Calculated properties

Within DFT-PBEsol, the (100) surface of Ni2Cu3 (C2/m) (3.6 Å film) is found to have a magnetic moment of 0.2 μB/atom.
orthorhombic CdIrO3 (Cmcm) was studied in DFT-HSE06, where its magnetic moment equals 0.2 μB/atom.
Within WC, a (101) surface slab of PdPt (approximately 11 Å thick, {111} in cubic notation, with nickel replacing the outermost palladium) is found to have a magnetic moment of 0.4 μB/atom.
The (0001) surface of ilmenite NiTiO3 (R-3) (9.2 Å film) was studied in DFT-r2SCAN, where its magnetic moment equals 0.4 μB/atom.
A (100) film of Fe4Co (about 11 Å thick ({211} on the underlying cubic axes), with Ru for the outermost Fe) was studied in DFT-PBEsol, where its magnetic moment equals 1.9 μB/atom.
Within vdW-DF, orthorhombic TiVO4 (Cmmm) is found to have a magnetic moment of 0.2 μB/atom.
A (100) surface slab of VO2 (thickness of about 11 Å, with substitution of the outermost O by Se) was studied in PW91, where its magnetic moment equals 0.3 μB/atom.
Measurements on NiFe (alloy, Fm-3m) find a saturation moment per atom of 1.64 μB (magnetic induction). tetrataenite (NiFe) was studied in DFT (LDA), where its magnetic moment equals 1.6 μB/atom.
Within DFT (LDA), a (110) slab of cubic Mn3Al (Fm-3m) (slab thickness = 4.0 Å) (remark: not the ground state; doubtful: the cells may be in different spin or electronic states, so their differences needn't come from the stated change) is found to have a magnetic moment of 0.7 μB/atom.
In experiments on Co2MnGa (Fm-3m), the net moment is 1.02 μB/atom (at 5 K, by SQUID magnetometry, on a single crystal). Within DFT-PBEsol, Heusler Co2MnGa (Fm-3m) is found to have a magnetic moment of 1.0 μB/atom.
Within DFT-PBEsol, tetragonal CrNbO4 (I41md) is found to have a magnetic moment of 0.5 μB/atom.
Within DFT-PBE, a (111) slab of L12-ordered Fe3Pt (slab thickness = 4.3 Å) is found to have a magnetic moment of 2.3 μB/atom.
Within DFT-r2SCAN, a (110) slab of orthorhombic FeCoB (Fmmm) (slab thickness = 7.1 Å) is found to have a magnetic moment of 1.2 μB/atom.
Within DFT-PBEsol, a (110) surface slab of FeAl (thickness of about 8 Å, with substitution of the outermost Al by Rh) is found to have a magnetic moment of 1.4 μB/atom.
Within DFT (LDA), CrPtTe2 (P-3m1) is found to have a magnetic moment of 0.7 μB/atom.
Within PBE+D3(BJ), a 2D form of monoclinic BiVP2Br2 (Pm) (layer count 1) is found to have a magnetic moment of 0.0 μB/atom.
Within DFT-PBE, the (110) surface of Co (Fm-3m) (20.0 Å film) is found to have a magnetic moment of 1.7 μB/atom.
tetragonal IrCoCdSi (P4mm) was studied in DFT-PBEsol, where its magnetic moment equals 0.0 μB/atom.
A (110) slab of tetragonal MnAl (P4/mmm) (slab thickness = 7.7 Å) was studied in DFT-PBEsol, where its magnetic moment equals 1.2 μB/atom.
Measurements on NiPt (disordered, Fm-3m) find a saturation moment per atom of 0.25 μB (disordered, vibrating sample magnetometer). Within DFT-PBEsol, rhombohedral NiPt (R-3m) is found to have a magnetic moment of 0.5 μB/atom.
Within vdW-DF2, a 2D form of monoclinic VSn2PtS8 (P2) (N = 2 layers) is found to have a magnetic moment of 0.1 μB/atom.
Within DFT-PBEsol, rutile MoO2 (P42/mnm) is found to have a magnetic moment of 0.6 μB/atom.
Within DFT-PBE, a (001) slab of tetragonal Na4IrO4 (I4/m) (slab thickness = 9.5 Å) (remark: doubtful) is found to have a magnetic moment of 0.0 μB/atom.
Measurements on LaFeO3 (orthorhombic perovskite, Pnma) find a saturation moment per atom of 0.0088 μB (single crystal, in a saturating field, weak ferromagnetic moment of canted antiferromagnet, bulk). Within HSEsol, LaFeO3 (Pm-3m) is found to have a magnetic moment of 1.0 μB/atom.
A (001) slab of orthorhombic CoAs (Pnma) (slab thickness = 8.8 Å) was studied in DFT-PBE, where its magnetic moment equals 0.0 μB/atom.
rhombohedral NaLiMgMn3O8 (R3m) was studied in HSE03, where its magnetic moment equals 0.6 μB/atom.
A (110) surface slab of Co2Pd (slab thickness ca. 7 Å, Miller indices {100} referred to the underlying cubic lattice) was studied in DFT-PBE, where its magnetic moment equals 1.3 μB/atom.
A 2D form of tetragonal NdOI (P4/nmm) (layer count 1) was studied in DFT-HSE06, where its magnetic moment equals 1.0 μB/atom.
Within DFT-PBEsol, a 2D form of Cr4SO3Br4 is found to have a magnetic moment of 1.0 μB/atom.
Within rSCAN, Co5Cu (Cm) is found to have a magnetic moment of 1.5 μB/atom.
A (110) slab of cubic NiO (Fm-3m) (slab thickness = 7.3 Å) was studied in DFT-PBEsol (remark: not the ground state; doubtful), where its magnetic moment equals 0.3 μB/atom.
monoclinic CrNbS2Se2 (P2/m) was studied in DFT-PBE, where its magnetic moment equals 0.4 μB/atom.